First-principles data

crystal & space group & case & measured & functional & remark & result \\
\hline
Ni2PdCd2Zn & P4/mmm & - & - & a learned potential, which relaxed it where DFT didn't & - & volume, as a learned potential alone relaxes it 14.29 Å³ per atom; formation energy, as a learned potential alone relaxes it -0.259 eV per atom; energy above rivals, as a learned potential alone relaxes it 28 meV per atom \\
TlPt2S3 & P63mc & - & - & r²SCAN+rVV10 & - & calculated band gap 1.31 eV \\
NaBF4 & Pmn2_1, No. 31 & - & - & r²SCAN & - & net moment 0.00 μB/atom \\
ordered Cs0.5Rb0.5Cl & Pmma, No. 51 & - & - & r²SCAN+rVV10 & - & calculated band gap 5.94 eV \\
zinc-blende InSb & - & - & formation enthalpy -30.5 kJ/mol & r²SCAN+rVV10 & - & energy of formation -0.20 eV/atom \\
CsKNa2Te2 & P4mm, No. 99 & - & - & r²SCAN+rVV10 & - & energy of formation -1.20 eV/atom \\
YRu2Ga2B & P4/mmm, No. 123 & - & - & phonons alone in r²SCAN, at 300 K & - & mean free path of electrons at 300 K in r2SCAN 9.9 nm \\
Li3PdGa & R3m, No. 160 & wavelength: 633, thickness: 10 & - & GGA-PBEsol & - & least plasma energy over polarisations 3.81 eV; ratio of the second-greatest to the greatest of the three principal plasma energies 1; reflectance at 633 nm 80 %; plasmonic quality −ε1/ε2 at 633 nm 1.71; lightness L* 90; redness a* -4 \\
Li3VO4 & Pmn2_1, No. 31 & - & - & r²SCAN & - & density 2.69 g/cm³; energy above competing phases -154 meV/atom; cohesive energy 5.15 eV/atom \\
AlVO4 & Cmcm & - & - & r²SCAN & - & electronic permittivity 3.87 \\
LaMgPb & I4/mmm, No. 139 & - & - & r²SCAN+rVV10 & - & energy of formation -0.62 eV/atom \\
ThGe2As4 & Cccm, No. 66 & - & - & r²SCAN & - & volume 24.7 Å³/atom \\
Tl5O2 & R3m & - & - & vdW-DF3-opt2 & - & volume 23.9 Å³/atom \\
NaCa2ScO4 & Fmm2, No. 42 & - & - & r²SCAN & - & calculated band gap 4.42 eV \\
Mn3GaN & Pm-3m & - & - & r²SCAN, from the Fermi surface & - & mean plasma frequency 4.47 eV \\
K2SnF6 & P-31c, No. 163 & - & - & PBE0 & - & energy of formation -2.85 eV/atom \\
Tl3SbS3 & R3m, No. 160 & - & - & r²SCAN+rVV10 & - & energy of formation -0.43 eV/atom \\
Ba2HfSe4 & I4/mmm, No. 139 & - & - & r²SCAN+rVV10 & - & density 5.93 g/cm³; energy above competing phases 40 meV/atom; cohesive energy 5.18 eV/atom \\
Ba2BiRhO6 & Fm-3m, No. 225 & - & - & r²SCAN & - & calculated band gap 0.00 eV \\
marcasite-type FeSe2 & Pnnm & temperature: 600, doping: 21 & - & r²SCAN with spin-orbit coupling & - & peak power factor with electrons at 600 K for 10 fs 75.0 μW/(cm K²); peak power factor with electrons at 600 K for 10 fs along the best axis 86.8 μW/(cm K²); conductivity mass with 10²¹ holes per cm³ at 600 K 1.79 mₑ; peak power factor with holes at 600 K for 10 fs 36.1 μW/(cm K²); peak power factor with holes at 600 K for 10 fs along the best axis 39.9 μW/(cm K²) \\
ScZrTe4Br & Pmm2, No. 25 & - & - & r²SCAN+rVV10 & - & net moment 0.00 μB/atom \\
Ho4O5Cl2 & R-3m, No. 166 & - & - & HSE & 4f levels left out & calculated least direct gap 6.37 eV \\
Pb2GeF8 & C2/m, No. 12 & - & - & r²SCAN & - & electronic permittivity 2.67; lowest optical vibration at Γ 59 cm⁻¹; highest vibration at Γ, with the longitudinal shift 687 cm⁻¹; lowest polar vibration 71 cm⁻¹; static birefringence 0.96 \\
KBaCoH6 & F-43m, No. 216 & - & - & r²SCAN & - & electronic permittivity 3.36; lowest optical vibration at Γ 123 cm⁻¹; highest vibration at Γ, with the longitudinal shift 1777 cm⁻¹ \\